{"formula": "Sr₂Cu₀.₅Pd₀.₅O₃", "sg": "Immm", "case": "randomly mixed alloy", "xc": "r²SCAN", "volume per atom [Å^3/atom]": 14.8}
{"formula": "Sc5Mg4Pd2", "sg": "Pbam", "xc": "r²SCAN", "volume per atom [Å^3/atom]": 21.4}
{"formula": "pyrite-type nickel disulfide", "sg": "Pa3̄", "xc": "r²SCAN", "volume per atom [Å^3/atom]": 15.4, "measured": "volume = 15.33 Å³/atom (diffraction)"}
{"formula": "bismuth silicon oxide", "sg": "I23", "xc": "r²SCAN", "volume per atom [Å^3/atom]": 15.8, "measured": "volume = 15.63 Å³/atom (diffraction)"}
{"formula": "BaSr₂O₃", "sg": "Immm", "xc": "r²SCAN", "volume per atom [Å^3/atom]": 18.5}
{"formula": "NaGa₂UBr₈", "sg": "P2/m", "xc": "r²SCAN+rVV10", "volume per atom [Å^3/atom]": 32.4}
{"formula": "CuPt-ordered GaAlAs2", "sg": "R3m", "xc": "r²SCAN", "volume per atom [Å^3/atom]": 22.8}
{"formula": "ZnTe₁₋ₓSₓ (x = 0.756)", "sg": "F4̄3m", "case": "randomly mixed alloy", "xc": "r²SCAN+rVV10", "volume per atom [Å^3/atom]": 21.2}
{"formula": "eta-TiNi3", "sg": "P63/mmc", "xc": "r²SCAN", "volume per atom [Å^3/atom]": 11.4, "measured": "volume = 11.67 Å³/atom (diffraction)"}
{"formula": "body-centered cubic molybdenum", "xc": "r²SCAN", "volume per atom [Å^3/atom]": 15.6, "measured": "volume = 15.58 Å³/atom (diffraction)"}
{"formula": "Bi₂S₁.₁₂₅Se₁.₈₇₅", "sg": "P1", "case": "randomly mixed alloy", "xc": "r²SCAN+rVV10", "remark": "The cell didn't keep the structure that is given, since its atoms moved up to 1.1 Å from their sites, so its values are those of a distorted form; The semilocal gap was 0.17 eV narrower at other k-points than at the end members' valleys, so the gap is too wide by about that", "volume per atom [Å^3/atom]": 28.9}
{"formula": "AlₓZr₁₋ₓB₂ (x = 0.25)", "sg": "P6/mmm", "case": "randomly mixed alloy", "xc": "r²SCAN", "volume per atom [Å^3/atom]": 9.9}